Simulation summary

Formula  Space group  System  experiment  Theory  Remark  Result
BaS3  Aea2  (100) surface, 6.8 Å film  BaS3 (P-421m): optical gap = 2.6 eV (give or take 0.1, at room temperature, from a Tauc plot of transmittance, on a polycrystalline film)  r²SCAN+SOC  -  calculated energy band gap 1.5 eV
Cd2HgTe3  -  (010) film, about 14 Å thick ({110} on the underlying cubic axes), with Se for the outermost Te  -  hybrid DFT (HSE06)  -  IP 5.6 eV
Nb2CSi  P63/mmc  (11-20) surface, 4.8 Å film  -  r²SCAN+D3(BJ)+SOC  doubtful: it includes the strain energy of another functional's geometry  E_surf 2.8 J/m2
Al₅Cu₄Ni(101)  P4/mmm, tetragonal  5.8 Å film  -  DFT (r2SCAN)  doubtful  density of electronic states g(E) within roughly 0.2 eV on either side of the Fermi level 0.406 states/eV per atom
SnSi7Ge8  P3m1  -  -  r²SCAN-L  -  calculated max. energy gap near EF 0.392 eV; calculated highest occupied to lowest unoccupied eigenvalue gap 0.392 eV
Nb₅Ti  Cmmm, orthorhombic  -  -  DFT-PBEsol  -  ΘD (elastic) 257.7 K
Ag₃GaIn₂Se₆  C2, monoclinic  neutral In on the Ag site (In_{Ag}) (site 1 of 4), 24-atom cell, from the pure elements  -  SCAN+rVV10  doubtful: it includes the strain energy of another functional's geometry  ΔEf 0.6 eV
Sc4AlInN6  Cmmm  -  -  PET-OMat-S+D3(BJ) (machine-learned potential)  -  ΘD (elastic) 784.6 K